First-principles data

Within r2SCAN+rVV10, NbW2MoS8 [P3m1] is found to have a volume of 18.4 Å³/atom.

Experimentally, CdS (F-43m) has a volume of 24.81 Å³/atom (diffraction). CdS [P6<sub>3</sub>mc] was studied in DFT-LDA, where its volume equals 24.4 Å³/atom.

Within HSE06+D3, C2H8CdI2N4O2 [P21/c] is found to have a volume of 13.9 Å³/atom.

Within AM05, Cs2Ca2PAs [P4mm] is found to have a volume of 35.3 Å³/atom.